{"formula": "cubic BaTiO3", "sg": "Pm-3m", "case": "+1.6% biaxial strain in the (001) plane", "xc": "revPBE", "volume per atom [Å^3/atom]": 13.5, "experiment": "unstrained BaTiO3 (Pm-3m): volume 12.86 Å³/atom (diffraction)"}
{"formula": "selenium", "sg": "Pmma", "case": "(100)-plane biaxial strain: +1.2%", "xc": "vdW-DF2", "theoretical band gap [eV]": 0.00, "experiment": "unstrained Se (P3121): band gap 1.74 eV"}
{"formula": "montroydite (mercuric oxide)", "xc": "MACE-MPA-0+D3(BJ) (machine-learned potential)", "volume per atom [Å^3/atom]": 16.9, "experiment": "volume 16.07 Å³/atom (diffraction)"}
{"formula": "CdSnSeTe", "sg": "P3m1", "xc": "PBE", "volumetric mass density [g/cm^3]": 5.244, "⟨d_NN⟩ [Å]": 2.805, "lattice parameter a [Å]": 4.947, "length of lattice vector c [Å]": 6.539, "average distance from the Sn site to its 4 nearest neighbors [Å]": 2.908}